crystal, symmetry, experiment, theory, remark, mean atomic volume [A^3/atom]
Nb₃Rh, No. 225, Nb3Rh (Pm-3n): volume 16.73 Å³/atom (diffraction), r2SCAN+SOC, -, 16.7
Pt₃Ni, No. 47, -, EAM (force field), -, 13.9
Rb₂CdSbH, No. 11, -, r2SCAN, -, 34.7
RbCdInIBr₅, No. 1, -, HSE06, -, 39.1
Ti₄CuNi, No. 123, -, r2SCAN, -, 14.8
In3Ga2P2Sb3, R3m, -, r2SCAN+D4, -, 28.6
VCr₈, No. 139, -, PBEsol, -, 11.3
L12 VRh₃, -, volume 13.66 Å³/atom (diffraction), r2SCAN, -, 13.4
Ag₅ZnAs, No. 123, -, r2SCAN+SOC, -, 18.2
RuNi₃Al₄, No. 123, -, PBEsol, -, 12.1
Y₅W₂S₁₂, No. 12, -, r2SCAN, -, 22.7
BaScAuTe₃, No. 11, -, PBEsol, -, 29.6
La3Pd2Sn4, C2/m, -, PET-OMat-S (machine-learned potential), -, 26.7
Sb₂AsTeSe, No. 12, -, r2SCAN+D3(BJ), -, 28.5
W₂Co₄NiPt, No. 65, -, MACE-MPA-0 (machine-learned potential), -, 12.4
Hf₂ZrZnP, No. 36, -, GAM, doubtful: it relaxed to a cell whose proportions differ from the given one's by over 8%, 19.4
CsRb3Ba4As2Sb2, I4mm, -, PBEsol, -, 45.7
MgHgZn₆S₄Te₄, No. 6, -, SevenNet-l3i5 (machine-learned potential), -, 26.1
Mg₂CrFeAl₂O₈, No. 44, -, PBEsol, not the ground state, 9.9
Hf₂N (dihafnium nitride), No. 164, -, HSE06, -, 15.6
Sc₄AsS₃, No. 139, -, r2SCAN, -, 18.4
BaRh₂In, No. 194, -, PBEsol, -, 25.1
La₂GaAl₅, No. 38, -, PBEsol, -, 21.5
ZrTiCu, No. 129, -, r2SCAN+rVV10, -, 17.0